PET-MAD-S 1.6 (machine-learned potential) gives tetragonal WSe3 in P4/nmm a G_VRH of 14.02 GPa, an E_VRH of 36.32 GPa, a C11 of 95.38 GPa, a C12 of 71.34 GPa, a C13 of 19.01 GPa and a C33 of 12.77 GPa.
GGA-PBEsol gives trigonal TiTaN2 in P3m1 (+1.6% equibiaxial strain in (0001)) a cell volume per atom of 12.5 A^3/atom.
In experiments on unstrained Ru (P63/mmc), the volume is 13.57 Å³/atom (diffraction). EAM (force field) gives Ru (+1.5% equibiaxial strain in (0001)) a cell volume per atom of 14.1 A^3/atom.
revPBE+D3(BJ) predicts that trigonal GeSiN2 in P3m1 has an orientationally averaged effective hole mass (harmonic average) of 0.522 mₑ.
GGA-PBEsol gives trigonal CoAl2 in P-3m1 a net magnetization of 0.14 μB per atom.
When unstrained ZnO (P63mc) is measured, the electron mass is 0.24 mₑ. r2SCAN+D3(BJ)-ATM predicts that ZnO ([1-100] axis strained uniaxially by +2%) has an effective mass of electrons of 0.19 mₑ.
PET-MAD-S 1.6 (machine-learned potential) gives tetragonal Ti4CN in I-4m2 ([100] axis strained uniaxially by -2%) a cell volume per atom of 12.8 A^3/atom.
r²SCAN gives HfTi3O8 in Immm (+1.2% biaxial strain in the (001) plane) a cell volume per atom of 11.2 A^3/atom.
GGA-PBE predicts that monoclinic CdHg2Te3 in C2 ([100] axis strained uniaxially by +1.5%) (remark: without LO-TO splitting) has a highest Γ-point phonon frequency of 172 cm-1.
As measured, SrSnO3 (Pnma) has a volume of 13.07 Å³/atom (diffraction). r²SCAN gives SrSnO3 in Cmcm a cell volume per atom of 13.2 A^3/atom.
GGA-PBEsol predicts that tetragonal Pt8Bi2Te in P4/mmm has a cell volume per atom of 18.1 A^3/atom.
GGA-PBE predicts that defect chalcopyrite CdGa2Te4 has a frequency of the lowest Γ-point optical mode (negative values denote imaginary frequencies) of 49.61 cm-1.
r2SCAN+D3(BJ) predicts that tetragonal NbOCl3 in P-421m ([100] axis strained uniaxially by +3.6%) has a theoretical minimum vertical band gap of 3.241 eV.
GGA-PBEsol predicts that orthorhombic Li2TaNbO6 in Amm2 (+0.75% equibiaxial strain in (100)) has a distance from Nb to its farthest first-shell neighbor of 1.976 Å and a lattice strain perpendicular to the (100) planes of -0.371 %.
In experiments on unstrained ZnSe (P63mc), the volume is 22.39 Å³/atom (diffraction). MACE-MPA-0 (machine-learned potential) gives wurtzite ZnSe in P63mc (+0.8% uniaxial strain along [0001]) a cell volume per atom of 23.9 A^3/atom.
In the lab, Hf2Ni (I4/mcm) shows a = 6.405, c = 5.252 Å. r²SCAN predicts that tetragonal Hf2Ni in I4/mcm has a mass density of 13.05 g/cc, an average nearest-neighbor distance of 2.678 Å, a unit cell dimension a of 6.361 Å, a length of lattice vector c of 5.229 Å and an average of the 15 shortest interatomic distances from the Hf site of 3.115 Å.
In the lab, GeS (orthorhombic, Pnma) shows a formation enthalpy of -69 kJ/mol. optB88-vdW gives rock-salt GeS in Fm-3m a formation enthalpy of -0.43 eV/atom.
DFT-LDA predicts that monoclinic PtCu2 in C2/m has a N(E) within ~0.2 eV of E_F of 0.460 states/eV per atom.
rev-vdW-DF2 gives orthorhombic MnFeSeTe in Pmm2 a N(E) within ~0.2 eV of E_F of 0.582 states/eV per atom, a Fermi velocity averaged over the Fermi surface of 3.318 10⁵ m/s, a spin polarization near the Fermi level of 15.91 % and a highest spin moment of any atom of 2.097 Bohr magnetons.
GGA-PBEsol gives hexagonal BaSrV2O6 in P-6m2 (NM calculation) (remark: doubtful: the cell may not be fully relaxed) a cell volume per atom of 12.8 A^3/atom.
PBE+D3(BJ) predicts that trigonal In3GaSe3S in P3m1 (+1.5% biaxial strain in (0001), no Poisson relaxation) has a strain energy of 3.389 meV per atom and a mean in-plane stress σ_∥ (positive = tensile) of 1.318 GPa.
SevenNet-l3i5 (machine-learned potential) predicts that monoclinic WMnB8 in P2/m has a cell volume per atom of 8.2 A^3/atom.
Experimentally, unstrained NbN (δ, cubic, Fm-3m) has a band gap of 0 eV (a metal, no gap). DFT-LDA gives WC-type NbN (-1.2% equibiaxial strain in (10-10)) a theoretical band gap E_g of 0.00 eV.
r²SCAN gives tetragonal ZnCu2 in I4/mmm a cell volume per atom of 12.2 A^3/atom.
PBE+D3(BJ) gives monoclinic Li2Ag3In3 in Cm a formation enthalpy of -0.19 eV/atom.
revTPSS predicts that trigonal AgAuCuSn in P3m1 (remark: doubtful: it includes the strain energy of another functional's geometry) has a formation enthalpy of 0.10 eV/atom.
GGA-PBE gives MoWO6 in Amm2 (+1.6% biaxial strain in the (001) plane, other dimensions held) an effective mass of electrons of 0.47 mₑ.
TPSS gives orthorhombic Nb2AsP in Imm2 (remark: doubtful) a N(E) within ~0.2 eV of E_F of 0.177 states/eV per atom.
GGA-PBEsol predicts that cubic Fe3GaN in Pm-3m has a cell volume per atom of 10.0 A^3/atom.
GGA-PBEsol gives tetragonal Pd3Sb in I-4 a N(E) within ~0.4 eV of E_F of 0.384 states/eV per atom.
GGA-PBE gives rhombohedral ScAlN2 in R-3m a static dielectric constant ε_0 of 33.7.
GGA-PBE gives monoclinic BaPI in Cc (+1.6% equibiaxial strain in (010)) a cell volume per atom of 37.3 A^3/atom.